First-principles data

* Ga-III (space group I4/mmm, no. 139): DFT-LDA stiffness matrix element C44 7.50 GPa
* zinc-blende ZnS (space group F-43m): GGA-PBE (remark: without LO-TO splitting) maximum zone-center phonon frequency (no LO-TO splitting) 264 cm-1; vs observed: highest zone-centre phonon = 278 cm⁻¹ (at 16 K, by Raman scattering)
* BaSrZrSnO6 (space group P4/nmm): r²SCAN formation energy per atom -3.04 eV atom⁻¹
* antifluorite Mg2Pb: GGA-PBE GH 19.07 GPa, E_VRH 48.07 GPa, stiffness matrix element C11 54.30 GPa, stiffness matrix element C12 22.95 GPa, stiffness matrix element C44 21.74 GPa, νH 0.260; vs observed: shear modulus = 28.4 GPa (Voigt average from measured stiffnesses), Young's modulus = 68.2 GPa, C11 = 71.7 GPa, C12 = 22.1 GPa, C44 = 30.9 GPa, Poisson's ratio = 0.21
* GeSiO4 (space group P2_1, no. 4): HSE06@PBE calculated band gap 6.10 eV
* Co2PdNi4 (space group R-3m, no. 166), (0001)-plane biaxial strain: +1.2%: EAM (force field) cell volume per atom 11.9 Å3/atom
* GaZn (space group P4/mmm, no. 123): r²SCAN electronic density of states near the Fermi level (within about 0.2 eV) 0.321 states/eV per atom
* CaTiO3 (space group P4mm): GGA-PBEsol static dielectric constant ε0 48.9; vs observed: CaTiO3 (perovskite, Pnma): static permittivity = 160 (ceramic, 298 K)
* FeNi3B2 (space group Fmm2, no. 42): DFT-LDA (remark: not the ground state) electronic density of states near the Fermi level (within about 0.2 eV) 0.799 states/eV per atom, spin polarization near the Fermi level -21.69 %, maximum local spin moment 1.334 Bohr magnetons
* CaLa2ZrO6 (space group P2_1/c, no. 14): GGA-PBEsol density ρ 5.854 g/cm3, mean distance to the closest neighbouring atom 2.167 Å, a 5.758 Å, b 5.982 Å, c-axis length 10.10 Å, lattice angle β of the conventional cell 124.5 deg
* W4S5Se3 (space group Cm, no. 8), (100)-plane biaxial strain: +1%: PBE+D3(BJ) calculated minimum direct band gap 1.424 eV
* CsCl-type LiAu (space group Pm-3m, no. 221), under +1.5% shear between [001] and [110]: GGA-PBE calculated band gap 0.00 eV